Simulation summary

When orthorhombic GeS is calculated with rev-vdW-DF2, the volume is 20.6 Å³ per atom. Experiment gives it a volume of 20.48 Å³/atom (diffraction).
We ran DFT (r2SCAN) on Ti2Os4AlSb (P4/mmm, no. 123) and found that its volume is 14.8 Å³ per atom.
When Hf5Ta3N12 (R-3, no. 148) is calculated with DFT (r2SCAN), the volume is 12.3 Å³ per atom.
We ran DFT (r2SCAN) on Li2ZnSiS4 (Pc, no. 7) and found that its volume is 19.4 Å³ per atom.